First-principles data

| Crystal | Symmetry | Method | Remark | Result | measured |
|---|---|---|---|---|---|
| orthorhombic AgPaSe3 | Cmcm | r2SCAN+rVV10 | - | density 7.98 g/cm³; energy above competing phases -14 meV/atom; cohesive energy 4.69 eV/atom | - |
| KAg2VSe4 | I-42m | PBE | - | density 4.63 g/cm³; cohesive energy 3.27 eV/atom; states at Fermi level 0.01 per eV per atom | - |
| tetragonal Tl2PbSiTe4 | I-42m | r2SCAN+rVV10 | - | volume 33.1 Å³/atom | - |
| LuF3 | P63/m | r2SCAN | - | density 7.64 g/cm³; energy above competing phases 13 meV/atom; cohesive energy 6.12 eV/atom | LuF3 (Pnma): density = 8.44 g/cm³ |
| tetragonal Cs2AgF6 | I4/mmm | r2SCAN+rVV10 | the magnetic order is undecided | largest atomic moment 0.37 μB; magnetisation 0.00 T; lead of parallel spins over the best other order -1 meV per magnetic atom | - |
| hexagonal KCuSe | P-6m2 | HSE06 | - | theoretical band gap 1.27 eV | - |
| triclinic LuHfNbO6 | P1 | r2SCAN | - | density 8.59 g/cm³; cohesive energy 7.30 eV/atom | - |
| Li2RhCdIn | R-3m | r2SCAN+rVV10 | - | formation energy -0.33 eV/atom | - |
| tetragonal EuRe2Al4 | I4/mmm | r2SCAN | - | net magnetic moment 0.99 μB/atom | - |
| rhombohedral Li2MnTeO6 | R-3 | PBEsol | - | largest atomic moment 2.33 μB; magnetisation 0.00 T; lead of parallel spins over the best other order -11 meV per magnetic atom | - |
| trigonal TlBiTe2 | P-3m1 | r2SCAN+rVV10 | - | formation energy -0.32 eV/atom | - |
| tetragonal KSrMo8O12 | P4/m | r2SCAN | - | density 6.86 g/cm³; cohesive energy 5.72 eV/atom; states at Fermi level 0.316 per eV per atom | - |
| tetragonal Co7O8 | I-4m2 | r2SCAN+U | - | density 4.85 g/cm³ | - |
| monoclinic BeSiTe3 | C2/m | r2SCAN+rVV10 | - | volume 31.2 Å³/atom | - |
| rhombohedral ordered TlI0.5Br0.5 | R-3m | a fit to the RPA's screening (on r2SCAN's bands) | - | inverse range of the screening 1.10 Å⁻¹ | - |
| tetragonal Sr2OTe | P4/nmm | DD-r2SCANH with spin-orbit coupling | - | excess of the least direct gap over the band gap by DD-r2SCANH 0.00 eV | - |
| hexagonal KBi2O3Cl | P6mm | HSE06 | - | theoretical band gap 4.42 eV | - |
| hexagonal Mn3Cu3SiP2 | P-62m | r2SCAN | - | density 6.20 g/cm³; cohesive energy 3.96 eV/atom; states at Fermi level 0.267 per eV per atom | - |
| LuAsO3 | R-3 | r2SCAN+rVV10 | - | volume 15.4 Å³/atom | - |
| rhombohedral LiCr4O2N3 | R-3m | r2SCAN | - | theoretical band gap 1.24 eV | - |
| trigonal KCrF3 | P3121 | PBE | - | volume 15.1 Å³/atom | KCrF3 (I4/mcm): volume = 14.69 Å³/atom (diffraction) |
| monoclinic NaCoMn2O6 | Cm | PBE | - | volume 11.0 Å³/atom | - |
| orthorhombic SnO2 | Imm2 | HSE06 | - | theoretical least direct gap 2.24 eV; density 7.00 g/cm³; energy above competing phases 143 meV/atom | SnO2 (P42/mnm): band gap = 3.7 eV (n-type), density = 7 g/cm³ (288 to 298 K) |
| orthorhombic Al2CrO4 | Imma | r2SCAN | - | volume 9.7 Å³/atom | - |